Computed values

AcRuCoO6 (space group P-31m); optPBE-vdW; computed energy band gap 0.00 eV
Zr2S3Se (space group Pm, no. 6); revPBE0; computed energy band gap 2.12 eV
Pb7SSe4Te2 (space group R-3m, no. 166); DFT-HSE06; computed energy band gap 0.91 eV
URh2Si2 (space group I4/mmm, no. 139), +3.6% equibiaxial strain in (110), other strain components zero; DFT-HSE06; computed energy band gap 0.00 eV
chalcopyrite copper gallium telluride (space group I-42d, no. 122), uniaxial strain ε = -0.5% along [110]; GW (G0W0 from PBE); computed energy band gap 0.98 eV; vs observed: unstrained CuGaTe2 (I-42d): band gap 1.24 eV (at about 300 K)
BaCa2NP (space group P4/mmm, no. 123), at 1.5 gigapascals; DFT-PBEsol; computed energy band gap 0.00 eV
InGaZnO4 (IGZO) (space group R3m, no. 160); DFT-HSE06; computed energy band gap 3.01 eV; vs observed: InGaZnO4 (R-3m): band gap 3.5 eV (single crystal)
CaNiF6 (space group R-3), +3.6% biaxial strain in the (11-20) plane, other dimensions held; SCAN; computed energy band gap 2.60 eV
Mg2Zn3O5 (space group Imm2, no. 44), -4.5% equibiaxial strain in (001), other strain components zero; DFT-r2SCAN; computed energy band gap 2.31 eV; vs observed: Zn0.6Mg0.4O (alloy, wurtzite, P63mc): optical gap 4.35 eV (film, 298 K, approximate, excitonic absorption edge, barrier layers, optical transmittance)
ZrTi2Ta6 (space group C2/m); HISS; computed energy band gap 0.00 eV
HfTiVTa2C5 (space group Pm, no. 6), (001)-plane biaxial strain: +0.8%; TM; computed energy band gap 0.00 eV
MgIn2S4 (magnesium indium sulfide) (space group P6_3mc, no. 186), uniaxial strain ε = -1% along [1-100]; HSE06@PBE; computed energy band gap 1.51 eV
La4HF3Cl8 (space group Imm2, no. 44); r²SCAN+rVV10; computed energy band gap 4.37 eV
Mg8SeTe7 (space group Pmm2, no. 25), uniaxial strain ε = +1.5% along [010]; DFT-PBEsol; computed energy band gap 2.10 eV
wurtzite magnesium telluride, uniaxial strain ε = -3% along [11-20]; r²SCAN0; computed energy band gap 4.31 eV; vs observed: unstrained MgTe (β, wurtzite, P63mc): band gap 3.49 eV (direct)
Ta6W5Co (space group Immm, no. 71); DFT-PBEsol; computed energy band gap 0.00 eV
AgAu (space group Pmma, no. 51); rSCAN; computed energy band gap 0.00 eV
Sc4RhAu2Ga (space group R-3m), at 4.5 GPa; PBEsol+DMFT; computed energy band gap 0.00 eV
In5Ga2NSb6 (space group R3m, no. 160); DFT-HSE06; computed energy band gap 0.00 eV
Hf5TiC2N4 (space group C2/m, no. 12), (001)-plane biaxial strain: +1%; DFT-r2SCAN; computed energy band gap 0.00 eV
Rb4CuAu3O8 (space group Cm, no. 8); DFT-HSE06 (remark: doubtful: two programs disagree under PBEsol); computed energy band gap 2.45 eV
Ta2W3C2N3 (space group Amm2), -4.5% biaxial strain in the (010) plane; LDA (VWN); computed energy band gap 0.00 eV
CoTi2Te4 (space group C2/m, no. 12); PBEsol+SOC; computed energy band gap 0.00 eV
CdInAsS (space group R3m); DFT-HSE06; computed energy band gap 0.91 eV